First-principles data

Fe2P-type dinickel phosphide was studied in rVV10, where its magnetization M equals 0.00 μB/atom. Ag3CuS2 in I41/amd (on the r2SCAN structure) was studied in DD-r2SCANH with spin-orbit coupling, where its calculated E_gap equals 1.01 eV. When Ag3CuS2 (I41/amd) is measured, the band gap is 1.05 eV (jalpaite, 298 K, direct). Within RPBE, CaSiN2 in Pbca is found to have a ΔH_f of -1.03 eV per atom. InSb (indium monoantimonide) was studied in AM05, where its ΔH_f equals -0.10 eV per atom. In the lab, InSb (F-43m) shows a formation enthalpy of -30.5 kJ/mol.